Simulation summary

formula; space group; case; method; remark; result; measured
Na4HgP2; R-3m; -; PET-OMAD-S (machine-learned potential); -; atomic volume 25.9 A^3/atom; volume = 26.32 Å³/atom (diffraction)
ordered GeS0.25Se0.75; Pm; -2.4% biaxial strain in (001), no Poisson relaxation; rev-vdW-DF2; doubtful: the gap is so narrow that the bands may be inverted; me* 0.20 m_e; -
La2CF; R-3m; -; DFT-PBEsol; -; computed band-gap energy 0.00 eV; -
InPO4; P3121; -; DFT-r2SCAN; -; computed band-gap energy 3.82 eV; InPO4 (orthorhombic, Cmcm): band gap = 4.5 eV
ordered Mg0.25Zn0.75S; Cm; -; DFT-PBE; -; "ρ 3.458 g/cc; average nearest-neighbor distance 2.370 Å; a 14.41 Å; unit-cell parameter b 3.895 Å; c lattice constant 6.748 Å; angle β between the conventional lattice vectors a and c 117.9 °"; -
TiPdNi2Si4; Pm; -; PET-OMat-S (machine-learned potential); -; bulk modulus B0 137 GPa; -
wurtzite InAs; P63mc; under biaxial strain of -3% in the (0001) plane; DFT (LDA); -; lowest Γ-point phonon frequency excluding acoustic modes (imaginary reported as negative) 36.32 cm⁻¹; -
CsLuTi2O6; Amm2; at p = 1.5 GPa; revTPSS; doubtful; me* 1.27 m_e; -
Ag2GaBC2; P-6m2; -; DFT (LDA); -; near-Fermi-level density of states (DOS, window half-width ≈ 0.2 eV) 0.240 states/eV per atom; -
CrBr2; P42/mnm; -; rev-vdW-DF2; without LO-TO splitting; ω_max(Γ) 227 cm⁻¹; -
ReMoO6; P21/m; -; PET-OMAD-S (machine-learned potential); doubtful; atomic volume 13.4 A^3/atom; -
ordered Ge0.75Si0.25; P3m1; under biaxial strain of -0.75% in the (0001) plane; Tersoff (force field); -; lowest Γ-point phonon frequency excluding acoustic modes (imaginary reported as negative) 75.19 cm⁻¹; -
ordered Si0.5Ge0.5; Imm2; -; MACE-MPA-0 (machine-learned potential); -; ΘD (elastic) 404.4 K; -
ordered In0.2Ga0.8P0.6As0.4; R3m; -; DFT (LDA); -; ΔEf -0.32 eV atom⁻¹; -
YSc2GaN4; I4/mmm; -; PET-OMAD-S (machine-learned potential); without LO-TO splitting; ω_max(Γ) 522 cm⁻¹; -
RuSi2; P6/mmm; -; SCAN; doubtful: it includes the strain energy of another functional's geometry; ΔEf 0.34 eV atom⁻¹; RuSi2 (phase not stated): formation enthalpy = -16 kcal/mol (298 K)